We ran rigid-ion Morse (force field) on cubic spinel Zn2SiO4 and found that its volume is 9.4 Å³/atom. Experimentally, Zn2SiO4 (R-3) has a volume of 12.42 Å³/atom (diffraction).
When B2 ZrRu [Pm-3m] is calculated with GGA-PBEsol, the volume is 16.9 Å³/atom. Experiment gives ZrRu (Pm-3m) a volume of 17.21 Å³/atom (diffraction).
We ran PET-OMAD-S (machine-learned potential) on orthorhombic HfNbAl6 [Cmmm, #65] and found that its volume is 16.3 Å³/atom.
When zinc-blende AlAs [F-43m] (+1.6% uniaxial strain along [001]) is calculated with PET-OMAD-S (machine-learned potential), the volume is 23.0 Å³/atom. In the lab, unstrained AlAs (F-43m) shows a volume of 22.67 Å³/atom (diffraction).
When 3C-SiC ((110) in-plane biaxial strain of +2%) is calculated with GGA-PBEsol, the volume is 10.7 Å³/atom. Measurements on unstrained SiC (F-43m) find a volume of 10.35 Å³/atom (diffraction).
We ran GGA-PBE on orthorhombic InN [Cmc21, #36] and found that its volume is 16.1 Å³/atom. Experiment gives InN (P63mc) a volume of 15.39 Å³/atom (diffraction).
When α-BeSO4 is calculated with GGA-PBEsol, the volume is 11.9 Å³/atom. In the lab, it shows a volume of 11.59 Å³/atom (diffraction).
We ran rSCAN on B3 BeS ([110] axis strained uniaxially by +1%) and found that its volume is 14.5 Å³/atom.
We ran GGA-PBEsol on ZrPt3 [P63/mmc] and found that its volume is 16.0 Å³/atom. In experiments on ZrPt3 (Pm-3m), the volume is 15.88 Å³/atom (diffraction).
When wurtzite BP ((11-20) in-plane biaxial strain of +2.4%) is calculated with GGA-PBEsol, the volume is 12.1 Å³/atom. When unstrained BP (F-43m) is measured, the volume is 11.68 Å³/atom (diffraction).
We ran GGA-PBEsol on In [I4/mmm] (+1.5% biaxial strain in the (001) plane) and found that its volume is 25.9 Å³/atom. Experiment gives unstrained In (I4/mmm) a volume of 26.02 Å³/atom (diffraction).
When CsCl-type AlIr is calculated with DFT-LDA, the volume is 13.1 Å³/atom.
We ran PET-OMAD-S (machine-learned potential) on tetragonal TiSi2 [I4/mmm, #139] and found that its volume is 13.9 Å³/atom. When TiSi2 (Fddd) is measured, the volume is 14.14 Å³/atom (diffraction).
When Hf2MgB6 [R-3m] is calculated with GGA-PBE, the volume is 9.9 Å³/atom.
We ran r²SCAN on Li2O [Fm-3m] and found that its volume is 7.9 Å³/atom. In experiments on Li2O (Fm-3m), the volume is 8.18 Å³/atom (diffraction).
We ran r²SCAN on rock salt NaH (under an applied pressure of 3 GPa) and found that its volume is 12.5 Å³/atom. Measurements on NaH (Fm-3m) at ambient pressure find a volume of 14.53 Å³/atom (diffraction).
We ran r²SCAN on cubic Li2PdIn [F-43m, #216] and found that its volume is 16.0 Å³/atom.
When cubic double perovskite Ba2ZnWO6 is calculated with GGA-PBEsol, the volume is 13.2 Å³/atom. In experiments on it, the volume is 13.37 Å³/atom (diffraction).
We ran r²SCAN+rVV10 on rhombohedral KNbO3 [R3m] and found that its volume is 12.9 Å³/atom. When KNbO3 (P4mm) is measured, the volume is 12.98 Å³/atom (diffraction).
When rhombohedral NaInO2 [R-3m, #166] is calculated with GGA-PBE, the volume is 13.1 Å³/atom.
When Nb2CAs MAX phase [P63/mmc] is calculated with SevenNet-l3i5 (machine-learned potential), the volume is 14.6 Å³/atom.
When B20 PtAl [P213, #198] is calculated with EAM (force field), the volume is 15.3 Å³/atom.
We ran GGA-PBEsol on Si and found that its volume is 20.0 Å³/atom. In the lab, it shows a volume of 20.02 Å³/atom (diffraction).
When tetragonal TiSiN [I-4m2, #119] is calculated with RPBE, the volume is 11.6 Å³/atom.